Calculated properties

Ru₃Ge (P6₃/mmc, hexagonal); DFT (PBEsol); bulk modulus B 280 GPa
LiAlSe2 (I-42d); evGW@r²SCAN; calculated energy band gap 4.81 eV [lab value: LiAlSe2 (Pna21): band gap 3.6 eV (powder, optical band gap)]
Ga₇AlSe₅S₃ (P3m1, trigonal); HSE06+D3; calculated energy band gap 2.12 eV
Ga₅AlP₄Sb₂ (Pmm2, orthorhombic); PET-OMat-S (machine-learned potential); formation energy -0.30 eV per atom
GeHfO₄ (Amm2, orthorhombic); DFT (PBEsol); average electron effective mass 0.70 mₑ
NiAg₃O₆ (Cmmm, orthorhombic); DFT (r2SCAN); density 6.381 g/cc; mean nearest-neighbour distance 1.957 Å; lattice parameter a 8.126 Å; unit cell dimension b 10.49 Å; length of lattice vector c 2.921 Å; average of the 4 shortest interatomic distances from the Ag site 2.007 Å
Hg₄S₂SeTe (P4̄m2, tetragonal); DFT (r2SCAN); density 7.610 g/cc; mean nearest-neighbour distance 2.635 Å; lattice parameter a 4.371 Å; length of lattice vector c 12.26 Å; average of the 4 shortest interatomic distances from the Hg site 2.672 Å
PbTi₂SnO₆ (Amm2, orthorhombic), uniaxial [100] strain of -1.5%; DD-r²SCANH; calculated energy band gap 2.93 eV
InSnBi (P4̄3m, cubic); TM (remark: doubtful); electronic density of states near the Fermi level (within about 0.4 eV) 0.576 states/eV per atom
C40 CrSi2 (P6222), -2% uniaxial strain along [11-20]; r²SCAN50; calculated minimum direct band gap 4.438 eV [lab value: unstrained CrSi2 (P6222): smallest direct gap 0.67 eV (optical absorption)]
HgAlN₃O₆ (R3, rhombohedral); hybrid DFT (HSE06); calculated minimum direct band gap 4.269 eV; harmonic mean of the directional hole effective masses 3.586 mₑ
Sn₃TeSeS₄, 2D form; DFT-LDA (remark: doubtful); average electron effective mass 0.33 mₑ
SiO₂ (P3̄m1, trigonal); rVV10; C33 46.34 GPa; C44 6.81 GPa; polycrystalline Poisson's ratio ν (Hill average) 0.248 [lab value: SiO2 (amorphous, vitreous): Poisson's ratio 0.17 (298 K)]
Mg₂CdHgTe₄ (I4̄, tetragonal); PET-OMat-S (machine-learned potential); C44 16.99 GPa; polycrystalline Poisson's ratio ν (Hill average) 0.350; polycrystalline longitudinal sound velocity 3.173 km/s; shear sound speed (polycrystalline) 1.522 km/s; Debye temperature (elastic) 155.0 K
Ta₃PtS₄Te₄ (R3m, rhombohedral); MACE-MPA-0 (machine-learned potential); C44 15.29 GPa; polycrystalline Poisson's ratio ν (Hill average) 0.355; polycrystalline longitudinal sound velocity 2.969 km/s; shear sound speed (polycrystalline) 1.407 km/s; Debye temperature (elastic) 162.8 K
CTe₂ (Cmce, orthorhombic), under an applied pressure of 3 GPa; r²SCAN+D3(BJ); electronic density of states near the Fermi level (within about 0.2 eV) 0.095 states/eV per atom